Calculated properties

When Pd7Cd in Fm-3m (-2.4% biaxial strain in the (110) plane) is calculated with PET-OMat-S (machine-learned potential), the energy relative to the unstrained cell is 11.90 meV/atom and the mean in-plane stress, positive in tension is -4.850 GPa. When Ge2SnSi3C6 in P1 is calculated with DFT-PBEsol, the volume is 12 Å³ per atom. We ran HSE12s on ordered Sr1.5Ca1.5Pb5 in C2 and found that its density of states within about 0.4 eV of the Fermi level is 0.410 states/eV per atom. When MgScIr4 in F-43m (-0.5% uniaxial strain along [111]) is calculated with PET-OMat-S (machine-learned potential), the volume is 17 Å³ per atom. We ran DFT-PBEsol on AgInSe2 in R3m and found that its lattice constant a is 4.302 Å, its lattice constant c is 20.57 Å, its density is 5.751 g/cm³ and its mean distance to the nearest neighbour is 2.576 Å. Experimentally, AgInSe2 (chalcopyrite, I-42d) has a density of 5.81 g/cm³ (X-ray). When La3AsS3 in P21/m (+0.8% uniaxial strain along [001]) is calculated with hybrid DFT (HSE06), the computed band gap is 0.8 eV. When Ti3Sn in Pm-3m (+2.4% biaxial strain in the (110) plane) is calculated with rev-vdW-DF2, the density of states within about 0.2 eV of the Fermi level is 1.555 states/eV per atom, the mean Fermi velocity is 1.777 10⁵ m/s, the energy relative to the unstrained cell is 13.30 meV/atom and the mean in-plane stress, positive in tension is 5.186 GPa. When L10 TiIr (-1.6% uniaxial strain along [001]) is calculated with vdW-DF-cx, the density of states within about 0.2 eV of the Fermi level is 0.977 states/eV per atom, the mean Fermi velocity is 4.187 10⁵ m/s and the uniaxial stress, positive in tension is -3.300 GPa. We ran SevenNet-0 (machine-learned potential) on CaAu3Ni2 in P6/mmm and found that its energy of formation is -0.3 eV per atom. When KSnTe2 in I4/mcm is calculated with DFT-PBEsol, the energy of formation is -0.5 eV per atom. We ran DFT-PBEsol on ordered Sc0.6In0.2Al0.2N in R3m (-1.5% biaxial strain in the (10-10) plane) and found that its hole mass (harmonic mean over directions) is 0.636 m_e, its energy relative to the unstrained cell is 7.347 meV/atom and its mean in-plane stress, positive in tension is -7.165 GPa. We ran DFT (r2SCAN) on L12 FePd3 in Pm-3m and found that its volume is 14 Å³ per atom. We ran DFT-PBEsol on ordered In0.6Al0.4As0.4Sb0.6 in Cm (-1% biaxial strain in the (001) plane) and found that its energy relative to the unstrained cell is 1.625 meV/atom and its mean in-plane stress, positive in tension is -0.878 GPa. When BaYBS4 in C2/m is calculated with PET-MAD-S 1.6+D3(BJ) (machine-learned potential), the energy of formation is -1.9 eV per atom. We ran GW (G₀W₀@r²SCAN) on ordered AlP0.75As0.25 in R3m (on the lattice of Ga4P3As) and found that its computed band gap is 2.1 eV. We ran hybrid DFT (HSE06) on LuSnO in P4/nmm (remark: doubtful: it includes the strain energy of another functional's geometry) and found that its energy of formation is -2.2 eV per atom. We ran hybrid DFT (HSE06) on Ca2Au4AgSn3 in P-4m2 (on the lattice of Sr2Au4AgSn3) and found that its computed band gap is 0.0 eV. We ran DFT-PBEsol on Ba3Sn2O7 in Cmmm (-1.6% biaxial strain in the (100) plane) and found that its energy relative to the unstrained cell is 3.818 meV/atom and its mean in-plane stress, positive in tension is -2.292 GPa. When Ag4BaAs2 in R-3m is calculated with r²SCAN+rVV10 (remark: doubtful: it includes the strain energy of another functional's geometry), the energy of formation is -0.4 eV per atom. When ordered In0.25Al0.75S in P63mc (+3% biaxial strain in the (0001) plane) is calculated with r²SCAN+D3(BJ) (remark: doubtful: two programs disagree under rev-vdW-DF2), the energy relative to the unstrained cell is 16.20 meV/atom. We ran PET-OMat-S (machine-learned potential) on SnNiIn2 in P3m1 and found that its lowest optical phonon at the zone centre (negative if imaginary) is 30.85 cm⁻¹. We ran DFT (LDA) on La2YCu3O6 in C2/m (+3% biaxial strain in the (001) plane) and found that its computed smallest direct gap is 2.521 eV. We ran hybrid DFT (HSE06) on HgCdSTe in R3m and found that its computed band gap is 0.0 eV. When HfMnCrO6 in P312 is calculated with SCAN, the net moment is 0.6 μB per atom. We ran BEEF-vdW on ordered In0.75Al0.25P in R-3m (at 6 GPa) (remark: doubtful: the k-mesh, or the interpolation on it, may be too coarse) and found that its density of states within about 0.2 eV of the Fermi level is 0.453 states/eV per atom. We ran optB88-vdW on monoclinic NbTe2 in C2/m and found that its density of states within about 0.2 eV of the Fermi level is 0.423 states/eV per atom. When post-perovskite MgGeO3 (+1% biaxial strain in the (001) plane) is calculated with LAK, the volume is 9 Å³ per atom. When unstrained MgGeO3 (C2/c) is measured, the volume is 10.88 Å³/atom (293 K, diffraction). We ran DFT-PBEsol on ordered In0.625Ga0.375Se in Pm and found that its energy of formation is -0.5 eV per atom. When ScPTe in P4/nmm is calculated with DFT (r2SCAN), the density is 4.867 g/cm³, the mean distance to the nearest neighbour is 2.764 Å, the lattice constant a is 3.644 Å, the lattice constant c is 10.46 Å and the mean distance from the P site to its 8 nearest neighbours is 2.671 Å. We ran rev-vdW-DF2 on InBiS in C2/m (remark: doubtful: the gap is so narrow that the bands may be inverted) and found that its hole mass (harmonic mean over directions) is 0.230 m_e. We ran AM05 on Ir2Pt7 in P-31m and found that its density of states within about 0.2 eV of the Fermi level is 1.614 states/eV per atom. We ran DFT (r2SCAN) on KInSe2 in R-3m and found that its elastic Debye temperature is 235.7 K.